[HSE06] Al4TeSeS2 (space group P3m1), +1% biaxial strain in the (0001) plane: computed band gap = 1.2 eV
[PBE] HfWSe₅ (space group Pmn2₁, #31), at 2.5 GPa: volume = 29 Å³/atom
[PBEsol] cubic ZrOS (remark: without LO-TO splitting): highest zone-center phonon frequency = 578 cm-1
[PBEsol] LaYCr₂O₆ (space group R3, #146), at 7.5 GPa: net magnetic moment = 0.0 μB/atom
[PBEsol] La₂PdCoSi₄ (space group Amm2, #38): density of states within about 0.2 eV of the Fermi level = 0.364 states/eV per atom
[HSE06@PBE] SnPtS3Se (space group P3m1), -0.8% biaxial strain in the (0001) plane: computed band gap = 1.3 eV
[PBE] ScY2AlO6 (space group R3): bulk modulus = 158 GPa
[r2SCAN] CoPt₄Ni₃ (space group P4mm, #99): density of states within about 0.2 eV of the Fermi level = 1.019 states/eV per atom, spin polarisation near the Fermi level = -63.81 %, largest spin moment on one atom = 2.081 μB
[LDA (VWN)] CaCd₂As₂ (space group P3̄m1, #164): computed band gap = 0.0 eV
[PBE] AuIn2Sn2 (space group C2/m): density of states within about 0.2 eV of the Fermi level = 0.439 states/eV per atom
[PBEsol] V₆CoNi (space group Pm3̄, #200): volume = 12 Å³/atom
[PBE] rock salt YbTe (remark: doubtful): lattice constant a = 6.349 Å, mean distance to the nearest neighbour = 3.175 Å; vs measured: a = 6.353 Å (NaCl type)
[HSE06] Pb₂ZrTiO₆ (space group P4mm, #99): computed band gap = 3.5 eV
[PET-OMat-S (machine-learned potential)] ordered Al₀.₅Ga₀.₅Bi (space group P3m1, #156): volume = 34 Å³/atom
[PET-OMAD-S (machine-learned potential)] galena (PbS) (space group Fm-3m), at 3 GPa: volume = 24 Å³/atom; vs measured: PbS (Fm-3m) at ambient pressure: volume = 26.06 Å³/atom (250 K, diffraction)
[PBEsol] GeSi3 (space group P-4m2), on the lattice of SnSi3: mean distance to the nearest neighbour = 2.462 Å, mean distance from the Ge site to its 4 nearest neighbours = 2.489 Å